Computed values

[rev-vdW-DF2] Ti5Cu (Cmmm): average DOS within approximately ±0.2 eV of the Fermi level = 1.568 states/eV per atom
[r2SCAN+rVV10] ilmenite-type MnNiO3, -3% biaxial strain in the (0001) plane, other dimensions held: maximum atom-resolved spin moment = 2.451 μ_B [experiment: unstrained MnNiO3 (R-3): ordered moment = 2.2 μB (for Mn, neutron diffraction)]
[PET-OMAD-S (machine-learned potential)] Zn2PBr (P-4m2): bulk modulus = 49 GPa
[DD-r2SCANH] LiNbO3-type zinc metatitanate (R3c): theoretical energy band gap = 4.96 eV [experiment: ZnTiO3 (R-3): band gap = 3.1 eV]
[PET-OMat-S (machine-learned potential)] TiRuAs (P-62m): frequency of the lowest Γ-point optical mode (negative values denote imaginary frequencies) = -31.81 cm⁻¹
[DFT (r2SCAN)] Bi2O2Se (I4/mmm): a-axis lattice constant = 3.893 Å, c-axis lattice parameter = 12.29 Å, ρ = 9.437 g/cm3, average nearest-neighbor distance = 2.513 Å [experiment: a = 3.88, c = 12.16 Å (tetragonal layered)]
[EAM (force field)] ordered TaW0.5Mo0.5 (F-43m): bulk modulus = 236 GPa
[r2SCAN+D3(BJ)] ordered PtS0.5Se1.25Te0.25 (P3m1), +1.5% biaxial strain in the (0001) plane: average DOS within approximately ±0.4 eV of the Fermi level = 0.261 states/eV per atom, energy difference ΔE with respect to the unstrained lattice = 4.894 meV per atom, average in-plane stress (σ_xx + σ_yy)/2 (tensile > 0) = 2.537 GPa
[DFT (r2SCAN)] Cd2Cu (I4/mmm): average DOS within approximately ±0.2 eV of the Fermi level = 0.223 states/eV per atom, mean Fermi speed = 14.43 10⁵ m/s, directionally averaged bare plasma frequency = 8.832 eV, in-plane Drude plasma frequency = 8.738 eV, intraband plasma energy for polarisation parallel to the c axis = 9.016 eV, product of resistivity and electron mean free path, averaged over directions = 9.861 10⁻¹⁶ Ω m²
[DFT-PBEsol] NbCuZn2 (P4/mmm): volume = 13.9 Å³ per atom
[MACE-MPA-0 (machine-learned potential)] HfTaIn4 (P4/mmm): volume = 22.5 Å³ per atom
[DFT (r2SCAN)] Ti3Mo2Pt (P4/mmm): E_f = -0.44 eV atom⁻¹